First-principles data

Within HSE06@PBE, a free-standing 2D crystal of ZrNCl (ε$_{biax}$ = +1.2% in plane) is found to have a calculated smallest direct gap of 3.025 eV. Within HSEsol, ordered Ba$_{0.5}$Ca$_{0.5}$HfO$_{3}$ (Pmm2) is found to have a calculated smallest direct gap of 5.413 eV. TiSiO$_{4}$ (Cmmm) was studied in GGA-PBE, where its calculated smallest direct gap equals 1.067 eV. Within GGA-PBEsol, LuAgAs$_{4}$O$_{12}$ (P$\bar{1}$) is found to have a calculated smallest direct gap of 0.766 eV. Within GGA-PBE, ordered CsCl$_{0.5}$Br$_{0.5}$ (C2/m) is found to have a calculated smallest direct gap of 4.419 eV. Within HSE, ordered SnZr$_{0.5}$Ti$_{0.5}$O$_{3}$ (P4mm) is found to have a calculated smallest direct gap of 3.289 eV. Within GGA-PBE, ordered Ba0.5Sr0.5TiO3 (Cmmm, no. 65) (on the lattice of BaSrHf2O6) is found to have a calculated smallest direct gap of 1.552 eV. Measurements on Ba0.5Sr0.5TiO3 (alloy, Pm-3m) find a smallest direct gap of 3.96 eV (film, optical transmittance). Within WC, Sn2Ge5Te7 (C2/m) (remark: doubtful: the gap is so narrow that the bands may be crossed or inverted) is found to have a calculated smallest direct gap of 0.037 eV. Within HSE06@PBE, HfSnO$_{4}$ (R$\bar{3}$m) is found to have a calculated smallest direct gap of 4.541 eV. K$_{4}$P$_{3}$Br$_{3}$ (Cm) was studied in r²SCAN, where its calculated smallest direct gap equals 2.132 eV. Within HSE06@PBE, SnPbSi$_{2}$O$_{8}$ (Imm2) (at the lattice parameters of SnGeSi$_{2}$O$_{8}$) is found to have a calculated smallest direct gap of 4.526 eV. Within GGA-PBEsol, chalcopyrite AgInS$_{2}$ is found to have a calculated smallest direct gap of 0.256 eV. In experiments on it, the band gap is 1.9 eV (chalcopyrite). Within GW (G₀W₀@PBEsol), ordered Ga$_{0.25}$Al$_{0.75}$N (P3m1) is found to have a calculated smallest direct gap of 4.644 eV. In the lab, Ga0.25Al0.75N (alloy, wurtzite, P63mc) shows a band gap of 5.25 eV (film, 300 K, deep-UV photoluminescence). Within WC, MoWO6 (P4mm) (+2.4% biaxial strain in the (110) plane, other dimensions held) (remark: doubtful: the cells may differ in a second way, such as a distortion that only some of them made, so their differences needn't come from the stated change) is found to have a calculated smallest direct gap of 0.447 eV. Within vdW-DF2, γ-Ag$_{3}$SI is found to have a calculated smallest direct gap of 0.786 eV. As measured, Ag3SI (α, Im-3m) has an optical gap of 1.47 eV (298 K, quenched, photoacoustic spectroscopy). ordered In$_{0.75}$Ga$_{0.25}$N (Cm) was studied in HSE06@PBE, where its calculated smallest direct gap equals 1.064 eV. Within PBE0, Hg2TeS (P-4m2) is found to have a calculated smallest direct gap of 0.554 eV. Ga2AlN3 (P63mc) (+2.25% shear strain between [0001] and [11-20]) was studied in PBE0@PBE, where its calculated smallest direct gap equals 4.477 eV. When Ga2AlN3 (alloy, P63mc) is measured, the band gap is 4.09 eV (film, photoluminescence peak). Cu2S (Pn-3m) was studied in LDA, where its calculated smallest direct gap equals 1.316 eV. As measured, Cu2S (monoclinic low chalcocite, P21/c) has a smallest direct gap of 1.28 eV (nanostructure, film, UV-visible reflectance). ordered PbZr$_{0.5}$Ti$_{0.5}$O$_{3}$ (P4mm) (ε$_{biax}$ = +1.2% in the (001) plane) was studied in GLLB-SC, where its calculated smallest direct gap equals 3.541 eV. Within GW (G₀W₀@PBEsol), ordered Cd$_{0.25}$Zn$_{0.75}$F$_{2}$ (C2/m) is found to have a calculated smallest direct gap of 6.483 eV. ordered AlP$_{0.875}$As$_{0.125}$ (Cm) was studied in HSE06@PBE, where its calculated smallest direct gap equals 1.298 eV. SrZnO$_{2}$ (Pnma) was studied in GGA-PBE, where its calculated smallest direct gap equals 2.317 eV. Experiment gives SrZnO2 (Pnma) a band gap of 3.95 eV (nanostructure, optical absorption edge). Within HSE, BiSbSe2Br2 (P21/m) is found to have a calculated smallest direct gap of 2.110 eV. Within HSE, ordered InP$_{0.2}$As$_{0.6}$Sb$_{0.2}$ (Cm) is found to have a calculated smallest direct gap of 0.378 eV. Within PBE0, Ge2Sn2S3Se (Pm) (remark: doubtful: the step to a band edge, which was taken from another method's bands, may not hold here) is found to have a calculated smallest direct gap of 1.046 eV. Within B3LYP+D3(BJ)-ATM, ScBa$_{2}$NbO$_{6}$ (P4/mmm) (ε$_{biax}$ = +1.5% in the (001) plane) is found to have a calculated smallest direct gap of 2.287 eV. Within TPSS, CuAl5Se8 (F-43m) is found to have a calculated smallest direct gap of 0.982 eV. Within HSE, Ag$_{6}$GeCrS$_{8}$ (Pm) (ε$_{biax}$ = +2% in the (010) plane, all other strains zero) is found to have a calculated smallest direct gap of 1.038 eV. ordered ZnSn$_{0.5}$Si$_{0.5}$O$_{3}$ (R3) (ε$_{biax}$ = +3% in the (11$\bar{2}$0) plane) was studied in GLLB-SC, where its calculated smallest direct gap equals 3.642 eV. TiSiC$_{2}$ (Cm) (ε$_{biax}$ = +0.8% in the (001) plane) was studied in GGA-PBE, where its calculated smallest direct gap equals 0.999 eV. Within HSEsol, a sheet of AgBiCl4 is found to have a calculated smallest direct gap of 2.887 eV.